First-principles data

formula; space group; case; method; remark; result; experimental value
NbBS; R-3m, rhombohedral; -; r²SCAN+rVV10; -; computed VBM–CBM gap 0.00 eV; -
MgZn₂As₂; P-3m1, trigonal; -; HSE06; -; computed VBM–CBM gap 0.69 eV; -
CdIn₂F₄; I4/mmm, tetragonal; -; r²SCAN+rVV10; -; "crystal density 6.13 g/cm³; formation energy with respect to competing phases -1 meV atom⁻¹; cohesive energy E_c 3.62 eV/atom"; -
(13-3) monoclinic Cu₂SiS₃ surface; -; -; r²SCAN+rVV10; may be polar; surface energy σ 0.67 J m-2; -
Sr₁₆ZnCr₇Sb₈O₄₈; I4/m, tetragonal; -; r²SCAN+U; the magnetic order is undecided; "maximum local magnetic moment 2.40 Bohr magnetons; magnetization 0.24 T; Fermi-level spin polarization magnitude 100 %; FM stabilisation energy against the most favourable competing order 0.0 meV per magnetic atom"; -
Ru₂Ge₃; Pbcn, orthorhombic; interstitial bromine atom (Brᵢ); r2SCAN; -; "relaxation volume of one Br interstitial 28.3 Å3; Δμ_tot of the cell upon incorporation of a single Br atom 0.00 Bohr magnetons"; -
ErAgAs₂; P4/nmm, tetragonal; -; r²SCAN+rVV10; -; ΔE_f -0.87 eV/atom; -
(100) K₂Pt₃O₈ surface; C2/m, monoclinic; -; r2SCAN; -; surface energy σ 0.34 J m-2; -
Y₃C₂; P-3m1, trigonal; -; vdW-DF3-opt2; -; ΔE_f -0.37 eV/atom; -
Pr₃NbO₄Br₆; P6₃/m, hexagonal; -; r²SCAN+rVV10; 4f moments left out; net spin moment 0.00 μB per atom; -
ZnBe2Te3; Cc; -; G0W0@r²SCAN; -; bandgap calculated with G0W0 3.20 eV; -
Bi₈Ge₇NbTe₂₀; Cm, monoclinic; -; r²SCAN+rVV10; the magnetic order is undecided; "maximum local magnetic moment 1.87 Bohr magnetons; magnetization 0.03 T; FM stabilisation energy against the most favourable competing order 1 meV per magnetic atom"; -
MgAg₁₂Zn₆; R-3, rhombohedral; -; r2SCAN; -; bulk modulus B_0 101 GPa; -
CaZnBi2; P4/nmm; -; r²SCAN+rVV10; -; net spin moment 0.00 μB per atom; -
CdGa₄As₄S; R3m, rhombohedral; -; HSE06 with spin-orbit coupling where it matters, averaged at 300 K, over all directions; -; avg. m_h* at the HSE06 level 0.33 m0; -
Fe5AlSi4; P4/mmm; -; r2SCAN; -; "shear modulus G 157 GPa; Young's modulus 391 GPa"; -
ordered GaTe₀.₅S₀.₅; P3m1, trigonal; -; an optimally tuned hybrid (PBE-based); -; "tuned fraction of short-range exact exchange 36.6 %; quadratic spread of the Wannier function used to tune the functional 4.36 Å²"; -
Er2ZnS4; Pnma; -; r²SCAN+rVV10; -; "crystal density 5.44 g/cm³; formation energy with respect to competing phases 15 meV atom⁻¹"; -
Mg4HgSe5; P3m1; (11-20) surface; the study of adsorption in HSE06+D4 (starting from r²SCAN+rVV10's structures); -; ΔE_ads(CO) at the HSE06-D4 level -0.55 eV; -
Mo₂IrB₂; Pnnm, orthorhombic; -; PBEsol; -; ΔE_f -0.46 eV/atom; -
YHf₃O; Pm-3m, cubic; -; r2SCAN; -; ΔE_f -0.91 eV/atom; -
BiAlSe3; Ama2; -; HSE06; -; "computed minimum direct band gap 2.52 eV; computed band gap including spin-orbit coupling 1.59 eV"; -
GeSiSe₃; P2₁/c, monoclinic; -; the study of doping limits (r²SCAN+rVV10, against HSE06's band edges); -; p-type Fermi level limit above E_v 0.28 eV; -
LaNi₂Cu₃; P6/mmm, hexagonal; -; r2SCAN; -; "crystal density 8.43 g/cm³; formation energy with respect to competing phases -4 meV atom⁻¹; cohesive energy E_c 4.36 eV/atom; DOS at the Fermi level 0.33 per eV per atom"; -
pyrochlore Sc2Si2O7; Fd-3m; interstitial Cl; r²SCAN, against HSE06's band edges; -; "donor ionization energy 2.67 eV; acceptor ionization energy ΔE_A from the valence band edge 3.00 eV; deepest defect energy level (above the VBM or below the CBM, whichever is closer) 2.67 eV"; -
Sr11Sb10; Immm; -; r²SCAN+rVV10; -; net spin moment 0.00 μB per atom; -
(0001) BaAgZn surface; P6₃/mmc, hexagonal; -; r2SCAN; -; surface energy σ 0.62 J m-2; -
Ba₄ZrTi₃O₁₂; I4mm, tetragonal; -; HSE06; -; computed VBM–CBM gap 3.58 eV; -
(021) Cu₃ScO₆ surface; Cmmm, orthorhombic; -; r2SCAN; on (021), next to O and Sc; "ΔE‡_diss(H₂*, r²SCAN) 0.89 eV; energy barrier for dissociating gaseous H₂ on the surface (r²SCAN) 0.79 eV; E_TS for H₂ dissociation in r2SCAN 0.79 eV"; -
Ta₂PdSe₄S₂; C2/m, monoclinic; -; r²SCAN+rVV10; -; net spin moment 0.00 μB per atom; -
pyrite-type nickel diphosphide; -; -; r2SCAN; -; volume 13.4 Å³/atom; NiP2 (C2/c): volume = 14.59 Å³/atom (diffraction)
Nb₂N₃; Pnma, orthorhombic; neutral nitrogen vacancy (V_N), nitrogen chemical potential at its upper limit; r2SCAN; -; formation energy 0.68 eV; -